DFT results

| Formula | Space group | System | Theory | Remark | Result | experiment |
|---|---|---|---|---|---|---|
| TiW2ZrSi4 | Pm | - | PBEsol | - | volume 15 Å³/atom | - |
| TiVGeSi3 | C2 | -3.6% uniaxial strain along [100] | PBE | - | density of states within about 0.2 eV of the Fermi level 0.384 states/eV per atom; energy relative to the unstrained cell 18.24 meV/atom; uniaxial stress, positive in tension -11.75 GPa | - |
| YAlIn2N4 | Pmm2 | - | PBE | doubtful: the gap is so narrow that the bands may be inverted | hole mass (harmonic mean over directions) 0.513 m_e | - |
| Ga2Al2Sb3P | P3m1 | -3% biaxial strain in the (0001) plane | TPSS | doubtful: it includes the strain energy of another functional's geometry | energy relative to the unstrained cell 30.30 meV/atom | - |
| VN | Fm-3m | - | PBEsol | - | volume 9 Å³/atom | volume = 8.79 Å³/atom (diffraction) |
| C | - | 2D sheet, +3.2% biaxial strain in its plane | PBE | doubtful | work function 4.5 eV | - |
| CuSe | P4/nmm | +0.8% uniaxial strain along [110] | PBE+D3(BJ) | without LO-TO splitting | highest zone-center phonon frequency 238 cm-1 | unstrained CuSe (hexagonal CuSe, P63/mmc): highest zone-centre phonon = 262 cm⁻¹ (powder, micro-Raman spectroscopy) |
| Ti3HfN4 | Pm-3m | - | PBEsol | - | lattice constant a 4.298 Å; density 7.911 g/cm³; mean distance to the nearest neighbour 2.149 Å | - |
| Si4GeC3 | P-43m | -3% biaxial strain in the (110) plane | PBE | - | density of states within about 0.2 eV of the Fermi level 0.127 states/eV per atom; mean in-plane stress, positive in tension -11.32 GPa | - |
| CeB3C3 | R3m | -3% biaxial strain in the (0001) plane | PBEsol | - | energy relative to the unstrained cell 10.62 meV/atom; mean in-plane stress, positive in tension -6.671 GPa | - |
| FePtPdNi | P2/m | +1.5% uniaxial strain along [100] | r2SCAN+rVV10 | - | density of states within about 0.2 eV of the Fermi level 0.797 states/eV per atom; mean Fermi velocity 3.601 10⁵ m/s; spin polarisation near the Fermi level -60.50 %; largest spin moment on one atom 3.300 μB | - |
| W2Zr | Fd-3m | +1.5% biaxial strain in the (001) plane | EAM (force field) | - | volume 19 Å³/atom | unstrained W2Zr (Fd-3m): volume = 18.51 Å³/atom (diffraction) |